Computed values

According to M08-SO, Cd1 O4 Zn3 (space group Amm2, #38) has a theoretical bandgap of 4.48 eV. Measurements on Cd1 O4 Zn3 (alloy, P63mc) find a band gap of 2.46 eV (film, near-band-edge luminescence).
According to DFT (LDA), C1 N2 Ta6 (space group P312, #149) has a formation energy of -1.14 eV atom⁻¹.
At the DFT (r2SCAN) level, Cs2Ag2ZrS4 (space group C222) shows a formation energy of -1.26 eV atom⁻¹.
According to DFT (PBEsol), Al2 B1 In1 P4 (space group R3m, #160) (pressure: 4 GPa) has a lattice constant a of 3.703 Å, a c-axis length of 37.44 Å, a ρ_calc of 3.401 g/cm^3, a mean nearest-neighbour distance of 2.216 Å, a d_min(In–first shell) of 2.420 Å and a largest In–ligand distance in the first coordination shell of 2.488 Å.
At the PET-MAD-S 1.6+D3(BJ) (machine-learned potential) level, B1 Cu1 S2 (space group I-42d, #122) (+1.5% axial strain in the [001] direction) shows an average volume per atom of 14.0 Å³/atom.
According to DFT (LDA), KSr2O6I (space group R-3) has a theoretical bandgap of 2.09 eV.
According to DFT (LDA), Se1 Te3 Ti1 W1 (space group P3m1, #156) has a formation energy of -0.44 eV atom⁻¹.
At the hybrid DFT (HSE06) level, B1 Hf1 In1 Ti2 (space group P4/mmm, #123) shows a formation energy of -0.46 eV atom⁻¹.
According to HISS, Ag2Au2SnSb (space group P4mm) (remark: doubtful: the cell and its end members may not have kept one structure) has a mixing enthalpy with respect to P4mm Ag4SnSb and P4mm Au4SnSb of -48.08 meV/atom.
At the r2SCAN+D4 level, Br1 Cl1 K2 (space group P-6m2, #187) shows an ε(0) of 3.8.
According to hybrid DFT (HSE06), zinc-blende SiGe (space group F-43m) (at 6 GPa) has a theoretical Eg^dir of 3.312 eV.
At the r2SCAN+SOC level, Ti2MoTe6 (space group C2/m) shows a DOS within ~0.4 eV of EF of 0.599 states/eV per atom.
According to hybrid DFT (HSE06), Cu1 Ni1 Pd1 Sn1 (space group I-4m2, #119) has a DOS within ~0.2 eV of EF of 0.289 states/eV per atom and a Fermi-surface average of vF of 8.986 10⁵ m/s.
At the hybrid DFT (HSE06) level, Cl2 Li1 O4 Sb3 (space group Amm2, #38) (biaxial ε∥ = +1%, (100) plane) shows a lowest zone-center optical phonon frequency (negative if imaginary) of 68.16 1/cm.
According to hybrid DFT (HSE06), RuCuAl (space group Cmcm) has a bulk modulus B0 of 176 GPa.
According to HSE12s, Nb2CoIr (space group P4/mmm) has an average volume per atom of 14.8 Å³/atom.
At the RPA@r2SCAN level, Au2 Sb1 (space group Fm-3m, #225) shows a formation energy of 0.18 eV atom⁻¹.
According to WC, Ru1 V2 (space group P-3m1, #164) has a DOS within ~0.2 eV of EF of 0.602 states/eV per atom.
According to evGW0@r2SCAN, SnMgSSe (space group P-4m2) has a theoretical Eg^dir of 1.143 eV.
According to PET-OMAD-S (machine-learned potential), Ga1 Si2 Y2 (space group C2/m, #12) has an average volume per atom of 19.8 Å³/atom.
At the HSEsol level, chalcopyrite ZnSiP2 (space group I-42d, #122) (+1.6% axial strain in the [100] direction) shows a theoretical bandgap of 1.81 eV. Experimentally, unstrained ZnSiP2 (I-42d) has a band gap of 2.07 eV (experimental pseudodirect gap quoted from Landolt-Börnstein).
According to DFT (PBEsol), Al1 Ga5 P4 Sb2 (space group Pmm2, #25) (biaxial ε∥ = +1.5%, (001) plane) has a lowest zone-center optical phonon frequency (negative if imaginary) of 50.44 1/cm.
At the DFT (LDA) level, Cd1 Hg1 Te4 Zn2 (space group R3m, #160) shows an average volume per atom of 30.2 Å³/atom.
According to DFT (PBEsol), Al4 As1 S3 (space group I4/mmm, #139) has a formation energy of -0.57 eV atom⁻¹.